First-principles data

Task: estimate the HSE06 result for orthorhombic KP$_{4}$N$_{7}$ [Pmn2$_{1}$, no. 31].
Answer: calculated band gap 5.66 eV

Q: What does r²SCAN give for monoclinic Ca$_{5}$Si$_{2}$N$_{6}$ [C2/c, no. 15]?
A: The volume is 14.2 Å³ per atom.
Measurements on Ca5Si2N6 (C2/m) find a volume of 14.34 Å³/atom (293 K, diffraction).

Task: estimate the the study of a defect in HSE06 (on r²SCAN's structures) result for a hydrogen interstitial defect in orthorhombic CuAlTe$_{2}$ [Pmc2$_{1}$, no. 26].
Answer: defect's donor level by HSE06, below the conduction-band bottom 1.32 eV, defect's acceptor level by HSE06, above the valence-band top 0.38 eV and defect's deepest level by HSE06, from the nearer band edge 0.38 eV

Q: What does r²SCAN+rVV10 give for trigonal HgF$_{2}$ [P$\bar{3}$m1, no. 164]?
A: The energy of formation is -1.56 eV per atom.
Experiment gives HgF2 (Fm-3m) a formation enthalpy of -405 kJ/mol (298 K).

Q: What does r²SCAN+rVV10 give for NaTaTe2 [P21/m]?
A: The net moment is 0.00 μB per atom.

Q: What does HSE06 give for TaIrGe [F-43m]?
A: The calculated least direct gap is 2.47 eV.

Task: estimate the a learned potential, on a structure that the potential relaxed and DFT didn't result for cubic Pt$_{3}$S$_{4}$ [Pm$\bar{3}$n, no. 223].
Answer: volume by a learned potential, on a structure that it relaxed and DFT didn't 19.22 Å³ per atom, formation energy by a learned potential, on a structure that it relaxed and DFT didn't -0.071 eV per atom and energy above rivals by a learned potential, on a structure that it relaxed and DFT didn't 339 meV per atom

Q: What does the learned potential PET-MAD, at its own relaxed structure and not DFT's give for rhombohedral CsLiTl$_{2}$O$_{4}$ [R3m, no. 160]?
A: The volume in a learned potential, at its own relaxed structure is 15.61 Å³ per atom, the formation energy in a learned potential, at its own relaxed structures is -1.140 eV per atom and the energy above rivals in a learned potential, at its own relaxed structures is 54 meV per atom.

Task: estimate the r²SCAN result for cubic GdIr$_{2}$ [Fd$\bar{3}$m, no. 227].
Answer: volume 18.0 Å³ per atom
In experiments on it, the volume is 17.93 Å³/atom (diffraction).

Task: estimate the r²SCAN+rVV10 result for HfSiS4 [C2/m].
Answer: net moment 0.00 μB per atom

Q: What does HSE06 give for rhombohedral CdCl$_{2}$ [R$\bar{3}$m, no. 166]?
A: The calculated least direct gap is 5.13 eV.
Experiment gives it a band gap of 6.4 eV (single crystal, near-normal-incidence reflectance).

Q: What does VASP (PBEsol with hybrid band edges) give for InAs:Zn ([Zn] = 10^19.39 cm⁻³, growth temperature 900 °C, anion share 0.53)?
A: The log10 of the holes per cm³ is 19.28, the log10 of the compensating charge per cm³ is 18.5, the log10 of the solubility per cm³ is 21.14 and the supersaturation is -0.338 eV.

Q: What does HSE06, with the vacuum from r²SCAN+rVV10 give for the (111) half-Heusler HfPtGe surface?
A: The ionisation energy by HSE06 is 4.46 eV and the electron affinity by HSE06 is 2.94 eV.

Q: What does r²SCAN+rVV10 give for trigonal YCuTe$_{2}$ [P3m1, no. 156]?
A: The volume is 27.8 Å³ per atom.

Q: What does r²SCAN+rVV10 give for trigonal Na$_{2}$Zr$_{6}$N$_{7}$ [P$\bar{3}$m1, no. 164]?
A: The energy of formation is -1.72 eV per atom.

Task: estimate the r²SCAN+rVV10, against HSE06's band edges result for H_i in cubic Cs2NaSbCl6.
Answer: defect's donor level, below the conduction-band bottom 1.88 eV, defect's acceptor level, above the valence-band top 2.01 eV and defect's deepest level, from the nearer band edge 1.88 eV

Q: What does r²SCAN+rVV10 give for ZrTiSi [I4/mmm]?
A: The net moment is 0.00 μB per atom.

Q: What does G0W0@r²SCAN give for K2PtF6 [Fm-3m]?
A: The least direct gap by G0W0 from r2SCAN is 7.21 eV and the excess of the least direct gap over the band gap by G0W0 from r2SCAN is 0.00 eV.

Q: What does PBE0 give for trigonal Cs$_{2}$PtF$_{6}$ [P$\bar{3}$m1, no. 164]?
A: The energy of formation is -2.30 eV per atom.

Task: estimate the HSE06 configuration-coordinate curves (equal parabolas), with PBE+U band edges corrected to HSE06 result for the barium–sulfur complex in Al$_{12}$Ga$_{24}$N$_{36}$.
Answer: barrier to hole capture 0.250 eV

Task: estimate the r²SCAN result for monoclinic CsRbZnO$_{2}$ [C2/m, no. 12].
Answer: volume 20.6 Å³ per atom

Q: What does r²SCAN give for orthorhombic TbNiAl$_{2}$ [Cmcm, no. 63] (remark: 4f moments left out)?
A: The net moment is 0.00 μB per atom.
Experimentally, it has a saturation moment per atom of 1.755 μB (polycrystal, 2 K, isothermal magnetization).

Q: What does r²SCAN give for orthorhombic BaSi$_{2}$P$_{2}$ON$_{6}$ [Pmn2$_{1}$, no. 31]?
A: The volume is 12.2 Å³ per atom.

Q: What does r²SCAN+rVV10 give for the (111) cubic YPdPo surface [F$\bar{4}$3m, no. 216]?
A: The surface energy is 0.54 J/m².